First-principles data

C54-titanium disilicide, (001) facet, 17.0 Å film; PBE; calculated band gap 0.00 eV [measured: bulk TiSi2 (Fddd): band gap = 0 eV (a metal, no gap)]
Ta2CN (space group Imm2); PBE; calculated band gap 0.00 eV
Al5PAs3Sb (space group Imm2), (010) facet, 6.1 Å film; HSE06; calculated band gap 0.43 eV
ordered Hf0.5Zr0.5O2 (space group Pmmn), (100) facet, 7.2 Å film; PBE; calculated band gap 3.59 eV